Be3HgTe4 (space group P-43m) | HSE06 | calculated min. direct gap: 1.707 eV
PO2 (space group C2, monoclinic) | HSE06+D3(BJ) (remark: without LO-TO splitting) | maximum zone-center phonon frequency (no LO-TO splitting): 1016 cm^-1
ZnGeP2 (space group P-4m2, tetragonal) | PBEsol | atomic volume: 20 Å³ per atom; vs experiment: ZnGeP2 (I-42d): volume 20.05 Å³/atom (diffraction)
BiSCl (space group P3m1, trigonal) | HSE06+D3 | density ρ: 5.326 g/cc | mean nearest-neighbour (NN) spacing: 2.775 Å | lattice parameter a: 4.022 Å | lattice constant c: 6.152 Å | mean bond length between the Cl site and its 3 nearest neighbours: 2.908 Å; vs experiment: BiSCl (Pnma): density 6.04 g/cm³ (298 K, X-ray)
CdBeSeTe (space group Pmm2, orthorhombic) | revPBE0 | calculated band gap: 2.6 eV
HfTi5N6 (space group P-6m2, hexagonal) | PBEsol | stiffness matrix element C33: 634.3 GPa | stiffness matrix element C44: 93.98 GPa | Poisson's ratio ν_H in the Hill approximation: 0.274 | polycrystalline longitudinal sound velocity: 8.283 km/s | polycrystalline transverse sound velocity: 4.621 km/s | θ_D from the mean sound velocity: 719.2 K
zinc blende GaAs | r2SCAN | highest Γ-point phonon frequency of the simulation cell: 265.3 cm^-1
Zn4SSe2Te (space group Pmm2, orthorhombic) | PBEsol | lowest optical phonon frequency at Γ (imaginary shown as negative): 50.26 cm^-1